Al3NAs2 (I-4m2), +3% biaxial strain in the (001) plane | revM11 | calculated band gap: 6.07 eV
Ca2Ag3Ga (Cm) | HSE06 | calculated band gap: 0.00 eV
Sc2CuAgSe4 (Cm), at 3 GPa | LAK | calculated band gap: 1.21 eV
Ni2Al3 (P6_3/mmc), on the lattice of Ni2Si3 | HSE06 | calculated band gap: 0.00 eV
wurtzite SiC, +2.4% biaxial strain in the (11-20) plane, other dimensions held | r2SCAN-L | calculated band gap: 2.47 eV [lab value: unstrained SiC (2H, P63mc): band gap 3.2 eV]
InAl2P2Sb (P3m1) | HSE06 (remark: doubtful) | calculated band gap: 0.22 eV
Zn4S3Te (Cm) | DD-RSH-CAM | calculated band gap: 2.33 eV
InHS (P-1) | SOGGA | calculated band gap: 1.34 eV
RbKCdS2 (I-4m2) | HSE06 | calculated band gap: 2.00 eV
RbZnSb (P6_3/mmc), on the lattice of KZnSb | M06-SX | calculated band gap: 1.36 eV
Ta2SiGe (P2/m) | LDA+SOC | calculated band gap: 0.00 eV
CsScSe2 (R-3m), on the lattice of CsScS2 | HSE06 | calculated band gap: 1.92 eV
MgCdZn2S4 (I-42m) | rMS-RPBEl | calculated band gap: 2.44 eV
Ga2SiSe (I-42d), on the lattice of Ga2SiTe | TM | calculated band gap: 0.82 eV
MgPb5ZnTe7 (R3m), on the lattice of MgCd5ZnTe7 | HSEsol | calculated band gap: 0.53 eV
HgPbS2 (P-4m2), at 0.5 GPa | PBE0+SOC | calculated band gap: 1.78 eV
AgZnVS2O2 (C2) | HSE06 | calculated band gap: 2.31 eV
InAsO4 (Cmcm) | MS-PBEl | calculated band gap: 1.79 eV
Be2Sn2P3Sb (C2) | LAK | calculated band gap: 0.86 eV
La2Rh3Ge (R-3m) | PBEsol+DMFT | calculated band gap: 0.00 eV
Rb2PtS2 (Immm), on the lattice of K2PtS2 | OFR2 | calculated band gap: 1.34 eV
V6CoPd (Pm-3) | HSE06 | calculated band gap: 0.00 eV
MgMoIr2 (P4/mmm) | HISS | calculated band gap: 0.00 eV
MgZnGeS4 (I-4), +1.2% uniaxial strain along [110] | r2SCAN+SOC | calculated band gap: 2.85 eV
WMoRuCu (Pmm2) | HSE06 | calculated band gap: 0.00 eV
TaMo2 (Fd-3m) | TPSS | calculated band gap: 0.00 eV
PtPdTe4 (P-3m1) | OFR2 | calculated band gap: 0.00 eV
Bi2OS2 (Ibam) | mTASK | calculated band gap: 2.40 eV [lab value: Bi2OS2 (tetragonal layered, CeOBiS2 type, P4/nmm): band gap 0.99 eV (powder, diffuse reflectance)]
NbAu2 (I4/mmm) | HSE06 | calculated band gap: 0.00 eV
Ga3SbAs2 (I-4m2) | HSE06 | calculated band gap: 0.80 eV
PbHgSeTe (P-6m2) | optB88-vdW | calculated band gap: 0.00 eV
sphalerite ZnSe, -0.5% uniaxial strain along [110] | HSE12s | calculated band gap: 2.61 eV [lab value: unstrained ZnSe (F-43m): band gap 2.58 eV (298 K)]